Simulation summary

| Compound | Symmetry | Case | Functional | Remark | Result | measured |
|---|---|---|---|---|---|---|
| 4H-SiC | P6$_{3}$mc, No. 186 | initially P63mc | PBE | - | ΔE$_{f}$ -0.27 eV/atom | formation enthalpy = -66.6 kJ/mol (4H) |
| monoclinic HfSeTe | P2$_{1}$/m, No. 11 | - | r2SCAN | doubtful: it includes the strain energy of another functional's geometry | ΔE relative to the P3m1 configuration -1.862 meV atom⁻¹ | - |
| monoclinic Ir$_{2}$Au$_{2}$Ga$_{3}$Al$_{3}$ | Pm, No. 6 | - | LDA | - | DOS within ~0.2 eV of E$_{F}$ 0.212 states/eV per atom | - |
| rhombohedral Cr$_{2}$VWMn$_{4}$ | R$\bar{3}$m, No. 166 | - | AM05 | - | DOS within ~0.2 eV of E$_{F}$ 1.335 states/eV per atom | - |
| trigonal NbMo$_{3}$C$_{2}$N$_{2}$ | P3m1, No. 156 | ε$_{biax}$ = +1.2% in the (0001) plane | PBEsol | - | DOS within ~0.2 eV of E$_{F}$ 0.286 states/eV per atom | - |
| tetragonal Ag$_{3}$In$_{4}$ | I4/mmm, No. 139 | - | PET-OMat-S (machine-learned potential) | - | volume per atom 22.0 Å3/atom | - |
| monoclinic InAl$_{3}$N$_{2}$P$_{2}$ | Pm, No. 6 | - | LDA | doubtful: it includes the strain energy of another functional's geometry | ΔE$_{f}$ -0.70 eV/atom | - |
| alpha-MgCl2 | R-3m | - | HSE06@PBE | - | computed E$_{g}$ 6.93 eV | band gap = 9.2 eV |
| tetragonal CdSnS$_{2}$ | P4mm, No. 99 | at 2 gigapascals | rev-vdW-DF2 | - | lattice parameter along the a axis 4.959 Å; c-axis lattice parameter 3.645 Å; ρ$_{calc}$ 5.468 g/cm3; mean NN distance 2.645 Å; smallest first-neighbour distance of tin 2.787 Å; distance from tin to the furthest atom in its first coordination sphere 2.787 Å | - |
| monoclinic RuRh | C2, No. 5 | at 12 gigapascals | LAK | - | DOS within ~0.2 eV of E$_{F}$ 0.873 states/eV per atom | - |
| orthorhombic Ir$_{4}$GeSi$_{3}$ | Pmc2$_{1}$, No. 26 | - | SevenNet-0 (machine-learned potential) | - | isotropic shear modulus μ (Hill approximation) 28.31 GPa; E$_{VRH}$ 79.24 GPa | - |
| monoclinic HfZrO$_{4}$ | P2$_{1}$/c, No. 14 | - | BLYP | - | volume per atom 13.3 Å3/atom | - |
| tetragonal TiTaC$_{2}$ | P4/mmm, No. 123 | - | LAK | - | volume per atom 10.9 Å3/atom | - |
| orthorhombic VWO$_{5}$ | Pmn2$_{1}$, No. 31 | ε$_{biax}$ = -1.2% in the (001) plane | MACE-MPA-0 (machine-learned potential) | - | strain energy E$_{s}$ 3.590 meV atom⁻¹; mean in-plane normal stress in the tension-positive convention -3.693 GPa | - |
| trigonal ZrSi$_{4}$C$_{5}$ | P3m1, No. 156 | - | PET-MAD-S 1.6 (machine-learned potential) | - | ΔE$_{f}$ -0.18 eV/atom | - |
| hexagonal TiCrAlC | P6$_{3}$mc, No. 186 | - | PBEsol | - | lattice parameter along the a axis 2.915 Å; c-axis lattice parameter 13.09 Å; ρ$_{calc}$ 4.785 g/cm3; mean NN distance 2.160 Å | - |
| InGaAs2 | P3m1 | +1.5% biaxial strain in the (11-20) plane, other dimensions held | PBEsol | - | lowest optical phonon frequency at Γ (imaginary shown as negative) 46.64 cm⁻¹ | - |
| trigonal Cd$_{2}$Zn$_{6}$S$_{7}$Se | P3m1, No. 156 | - | HSE06@PBE | - | computed lowest direct band-gap energy E$_{dir}$ 2.372 eV | - |
| In2Ga3AlP6 | P3m1 | - | GFN1-xTB (tight binding) | - | lowest optical phonon frequency at Γ (imaginary shown as negative) 35.81 cm⁻¹ | - |
| VSe | Cmcm | +2% biaxial strain in the (001) plane | MACE-MPA-0 (machine-learned potential) | doubtful: it relaxed to a cell whose proportions differ from the given one's by over 8% | volume per atom 18.2 Å3/atom | unstrained VSe (P63/mmc): volume = 16.59 Å³/atom (diffraction) |
| cubic PbTiO$_{3}$ | - | optimization started from an orthorhombic Pmmm cell | PBEsol | - | ΔE$_{f}$ -2.38 eV/atom | PbTiO3 (macedonite, P4mm): formation enthalpy = -1198.7 kJ/mol (298.15 K) |
| FeGa2Te4 | P-42m | +3% biaxial strain in the (001) plane, other dimensions held | SevenNet-0 (machine-learned potential) | not the ground state | strain energy E$_{s}$ 10.35 meV atom⁻¹; mean in-plane normal stress in the tension-positive convention 1.639 GPa | - |
| trigonal TaMoS$_{2}$Te$_{2}$ | P3m1, No. 156 | ε$_{biax}$ = +0.8% in the (0001) plane | RPBE | - | DOS within ~0.2 eV of E$_{F}$ 0.571 states/eV per atom | - |
| monoclinic TiPdPt$_{2}$Si$_{3}$Ge | Pm, No. 6 | -1.5% axial strain in the [001] direction | BLYP | - | DOS within ~0.2 eV of E$_{F}$ 0.501 states/eV per atom | - |